Computed values

DFT (PBE) run on VSiC2 (P3m1, #156) (remark: without LO-TO splitting) finished: highest zone-center phonon frequency = 774 cm-1
DFT (PBE) run on rock-salt MgS (Fm-3m) (remark: without LO-TO splitting) finished: highest zone-center phonon frequency = 224 cm-1; vs lab value: highest zone-centre phonon = 240 cm⁻¹ (infrared spectroscopy)
GFN1-xTB (tight binding) run on boron nitride (Fmm2, #42), under biaxial strain of -3.6% in the (010) plane, other dimensions fixed (remark: without LO-TO splitting) finished: highest zone-center phonon frequency = 1486 cm-1; vs lab value: unstrained BN (hexagonal, AA' stacking, P63/mmc): highest zone-centre phonon = 1366 cm⁻¹ (Raman spectroscopy)
DFT-LDA run on Si2N2O (Cmc21), +1% uniaxial strain along [100] (remark: without LO-TO splitting) finished: highest zone-center phonon frequency = 1064 cm-1
PET-OMat-S (machine-learned potential) run on CeRhCd2In3 (P-4m2, #115) (remark: without LO-TO splitting) finished: highest zone-center phonon frequency = 180 cm-1
DFT (PBEsol) run on IrCo3 (Pm-3m), on the lattice of TaCo3 (remark: doubtful; without LO-TO splitting) finished: highest zone-center phonon frequency = 211 cm-1
DFT (PBEsol) run on MgCdZn2Te4 (Pm, #6) (remark: without LO-TO splitting) finished: highest zone-center phonon frequency = 275 cm-1
PET-MAD-S 1.6 (machine-learned potential) run on argutite (germanium oxide) (remark: without LO-TO splitting) finished: highest zone-center phonon frequency = 842 cm-1; vs lab value: highest zone-centre phonon = 873 cm⁻¹ (rutile-type, 300 K, micro-Raman spectroscopy)
PBE+D3(BJ) run on PtPb2 (I4/mmm) (remark: without LO-TO splitting) finished: highest zone-center phonon frequency = 104 cm-1
DFT (PBEsol) run on AgYO2 (R-3m, #166) (remark: without LO-TO splitting) finished: highest zone-center phonon frequency = 458 cm-1
WC run on HgSnCO (R3m, #160), applied [1-100]–[0001] shear of +5.4% (remark: without LO-TO splitting) finished: highest zone-center phonon frequency = 614 cm-1
SevenNet-0 (machine-learned potential) run on Ge3Hf3N8 (P-6, #174) (remark: without LO-TO splitting) finished: highest zone-center phonon frequency = 806 cm-1
PET-OMat-S (machine-learned potential) run on NaCaAsO4 (Pnma, #62), +4.5% (001) biaxial strain (remark: without LO-TO splitting) finished: highest zone-center phonon frequency = 819 cm-1
DFT (PBEsol) run on In3AsSb2 (Imm2, #44), -1.5% [100] uniaxial strain (remark: without LO-TO splitting) finished: highest zone-center phonon frequency = 210 cm-1
PET-MAD-S 1.6 (machine-learned potential) run on HgZn2S3 (P3m1, #156) (remark: without LO-TO splitting) finished: highest zone-center phonon frequency = 338 cm-1
EAM (force field) run on hcp Ru (P63/mmc) (remark: without LO-TO splitting) finished: highest zone-center phonon frequency = 318 cm-1
GFN1-xTB (tight binding) run on wurtzite cuprous chloride (P6_3mc, #186) (remark: without LO-TO splitting) finished: highest zone-center phonon frequency = 255 cm-1; vs lab value: CuCl (F-43m): highest zone-centre phonon = 173 cm⁻¹ (single crystal, 80 K, Raman)
DFT-LDA run on cobalt monosilicide (Pm-3m, #221), constrained to the OsSi lattice (remark: without LO-TO splitting) finished: highest zone-center phonon frequency = 105 cm-1; vs lab value: unstrained CoSi (B20 cubic, P213): highest zone-centre phonon = 423.4 cm⁻¹ (single crystal, 40 K, inelastic neutron scattering)
DFT (PBE) run on Sn2GeS3 (P-3m1, #164) (remark: without LO-TO splitting) finished: highest zone-center phonon frequency = 230 cm-1
DFT (PBE) run on SrPbCl4 (R-3m, #166), +1.5% [11-20] uniaxial strain (remark: without LO-TO splitting) finished: highest zone-center phonon frequency = 173 cm-1
DFT-LDA run on CdHgS2 (P-4m2, #115) (remark: without LO-TO splitting) finished: highest zone-center phonon frequency = 289 cm-1
DFT (r2SCAN) run on orthorhombic iron diselenide (remark: without LO-TO splitting) finished: highest zone-center phonon frequency = 318 cm-1
PET-MAD-S 1.6 (machine-learned potential) run on Ge3Si5 (P3m1, #156), -1% (0001) biaxial strain (remark: without LO-TO splitting) finished: highest zone-center phonon frequency = 496 cm-1
DFT (PBEsol) run on GaSc4N5 (I4/m, #87), constrained to the InSc4N5 lattice (remark: without LO-TO splitting) finished: highest zone-center phonon frequency = 531 cm-1